Simulation summary

Within r2SCAN meta-GGA, Pb2ZnHf4C2 [R3m] is found to have a mass density of 11.55 g/cc, an E_coh per atom of 5.84 eV/atom and a density of states at the Fermi energy of 0.714 per eV per atom. BeTa4B7 [P63/mmc] was studied in r2SCAN meta-GGA, where its mass density equals 12.07 g/cc, its energy above the lowest-energy combination of other phases equals 31 meV/atom, its E_coh per atom equals 7.29 eV/atom and its density of states at the Fermi energy equals 0.23 per eV per atom. Cu4S3 [R-3m] was studied in r2SCAN meta-GGA, where its volume equals 15.9 A^3/atom. Within r2SCAN meta-GGA, Ba2PtGaO2 [P4/nmm] is found to have a mass density of 7.88 g/cc, an energy above the lowest-energy combination of other phases of 21 meV/atom, an E_coh per atom of 5.10 eV/atom and a density of states at the Fermi energy of 0.13 per eV per atom. Within r2SCAN meta-GGA, Ba2CeCu4O8 [Cmmm] is found to have a calculated band-gap energy of 0.00 eV. Within HSE06 hybrid DFT, Cd6TiO8 [Fm-3m] is found to have a calculated minimum direct energy gap of 1.67 eV, a mass density of 7.02 g/cc and an energy above the lowest-energy combination of other phases of 39 meV/atom. TaBi3Na4O12 [R-3] was studied in r2SCAN meta-GGA, where its bulk elastic modulus equals 71 GPa. CdSc2Se4 [Fd-3m] was studied in an optimally tuned hybrid (PBE-based), where its optimally tuned short-range exact-exchange fraction equals 35.1 % and its spread of the Wannier function used for tuning equals 2.45 Å². Mg8Hg23TcSe32 [P-42m] was studied in r2SCAN+rVV10, where its calculated band-gap energy equals 0.00 eV. AlCd2LiSiP4 [C2] was studied in r2SCAN meta-GGA, where its rigidity modulus equals 44 GPa and its modulus of elasticity in tension equals 110 GPa. Within r2SCAN meta-GGA, In4LaBa2B4N4 [Fmm2] is found to have a bulk elastic modulus of 62 GPa. rutile GeO2 [P42/mnm] was studied in HSE06 hybrid DFT, where its calculated band-gap energy equals 3.65 eV. In experiments on it, the band gap is 4.68 eV (rutile, 10 K, optical absorption).